Computed values

## CrFeTe2 (P-3m1), (11-20) surface, 6.0 Å film
RPBE results
remark: doubtful: it includes the strain energy of another functional's geometry
surface formation energy: 0.56 J m⁻²

## Ga4Al2Se5S, isolated sheet
DFT (PBEsol) results
remark: doubtful
electron affinity (EA): 3.77 eV

## magnesium mercury zinc sulfide (MgHg2Zn3S6) (Cm), neutral S monovacancy (VS) (site 5 of 6), 24-atom cell, chemical potentials of the pure elements
SevenNet-0 (machine-learned potential) results
energy of formation: 1.66 eV

## niobium vanadium nitride (Nb3VN4) (P-6m2), (11-20) slab, 4.4 Å thick layer
MACE-MPA-0 (machine-learned potential) results
surface formation energy: 2.20 J m⁻²

## zinc aluminum gallium selenide (ZnAlGaSe4) (I-4), neutral antisite Ga on the Al sublattice (GaAl), 35-atom simulation cell
r2SCAN meta-GGA results
mean radial shift ⟨Δr⟩ of the defect's first neighbours (negative if inward): 0.020 Å
largest displacement of a host atom: 0.027 Å

## Te5Se (C2), (100) slab, 11.7 Å thick layer
DFT-LDA results
valence band maximum below the vacuum level: 5.21 eV

## cubic BSb, (110) slab, 9.2 Å thick layer
DFT (PBEsol) results
surface formation energy: 1.41 J m⁻²

## FeB-type TiSi, (100) slab, 13.1 Å thick layer
DFT (PBE) results
electronic DOS in a window of about ±0.2 eV centered on the Fermi energy: 0.551 states/eV per atom

## Cd2SSe (R-3m), Cl on the S site (ClS), x_Cl = 25%
LDA (VWN) results
remark: doubtful
electronic DOS in a window of about ±0.4 eV centered on the Fermi energy: 0.098 states/eV per atom

## tantalum nickel silicide (Ta6Ni16Si7) (Fm-3m)
DFT-LDA results
electronic DOS in a window of about ±0.4 eV centered on the Fermi energy: 0.619 states/eV per atom

## Cu2Y4NaKS8 (Amm2)
DFT (PBE) results
calculated Eg: 0.91 eV

## CsCl-type IrGa (Pm-3m), Ag substituting for Ir, 1 in 16
r2SCAN meta-GGA results
cell parameter a: 3.038 Å
average distance from the dopant site to its 8 nearest neighbors: 2.649 Å
change in cell volume per atom: 0.783 %

## magnesium zinc oxide (Mg2ZnO3) (P-3m1), neutral antisite Mg on the Zn sublattice (MgZn), biaxial ε∥ = +1.2% in (0001) ({111} in cubic indices), 24 atoms/cell, μi from the pure elements
DFT (PBE) results
energy of formation: -2.93 eV

## Ca2Ir2SO5 (Cm)
SevenNet-l3i5 (machine-learned potential) results
vt (polycrystal): 2.642 km s⁻¹
Debye temperature from elastic constants: 377.7 K

## Nb3SnS8, sheet
GFN1-xTB (tight binding) results
electronic DOS in a window of about ±0.4 eV centered on the Fermi energy: 0.803 states/eV per atom

## lithium iodide (LiI) (Fm-3m), (001) slab, 14.8 Å thick layer
DFT (PBEsol) results
calculated Eg: 4.25 eV
observed: bulk LiI (Fm-3m): band gap 6.4 eV

## WTeSe (Pm), isolated sheet, 3-layer
PBE+D3(BJ) results
remark: doubtful
electronic DOS in a window of about ±0.2 eV centered on the Fermi energy: 0.172 states/eV per atom

## Al2Ga4P3Sb3 (Cm)
DFT (PBEsol) results
remark: doubtful: it includes the strain energy of another functional's geometry
formation energy per atom: -0.23 eV per atom

## MgV2O6 (C2/m), (110) surface, 13.0 Å film
DFT (PBEsol) results
calculated Eg^dir: 2.250 eV

## B2 CoBe, (110) slab, 7.3 Å thick layer
DFT (PBEsol) results
surface formation energy: 3.07 J m⁻²

## niobium zirconium oxide (NbZrO4) (P-4m2), at a (001) biaxial strain of -2.4%
r2SCAN meta-GGA results
remark: doubtful
electronic DOS in a window of about ±0.4 eV centered on the Fermi energy: 0.527 states/eV per atom

## alpha-WO3 (P4/ncc)
r2SCAN meta-GGA results
formation energy per atom: -2.31 eV per atom
observed: WO3 (distorted ReO3 type): formation enthalpy -200 kcal/mol (298 K)

## tetragonal GaAgS2, (110) slab, 10.0 Å thick layer
PBE0@PBE results
valence band maximum below the vacuum level: 7.20 eV

## barium titanium tin oxide (Ba2TiSnO6) (Fm-3m), Ga on the Sn site (GaSn), substituted fraction x = 1/4
PET-MAD-S 1.6+D3(BJ) (machine-learned potential) results
energy of substitution: 1.06 eV

## D022 VNi3 (I4/mmm), (100) surface, 3.5 Å film
r2SCAN meta-GGA results
surface formation energy: 2.91 J m⁻²

## strontium hafnium tin oxide (Sr2HfSnO6) (I4/m)
DFT (PBEsol) results
ε(0): 23.8

## SnZrSSe3 (Cm), Nb on the Zr site (NbZr) (site 2 of 2), substituted fraction x = 1/6
PBE+D3(BJ) results
remark: doubtful: the moment doesn't fit the electron count, so bands are partly filled on this k-mesh
net spin magnetization integrated over the cell: 0.737 Bohr magnetons
largest atomic spin magnetic moment: 0.198 Bohr magnetons

## yttrium cobalt oxide (YCoO3) (R-3c), (11-20) slab, 5.3 Å thick layer
DFT (PBEsol) results
valence band maximum below the vacuum level: 4.93 eV

## Ga2Ta3 intermetallic (P4/mbm), (100) slab, 13.7 Å thick layer
WC results
electronic DOS in a window of about ±0.2 eV centered on the Fermi energy: 0.581 states/eV per atom

## Ge2SiN4 (Pm), neutral N monovacancy (VN) (site 5 of 8), 28-atom simulation cell
DFT (PBEsol) results
remark: doubtful
net spin magnetization integrated over the cell: 0.500 Bohr magnetons
largest atomic spin magnetic moment: 0.060 Bohr magnetons

## sodium gadolinium oxide (NaGdO2) (I41/amd), (001) slab, 10.6 Å thick layer
DFT (PBE) results
valence band maximum below the vacuum level: 3.88 eV

## LaCoNi4 intermetallic (Cmmm)
DFT (PBEsol) results
formation energy per atom: -0.20 eV per atom
observed: LaCoNi4 (CaCu5 type, P6/mmm): formation enthalpy -147.3 kJ/mol (298 K)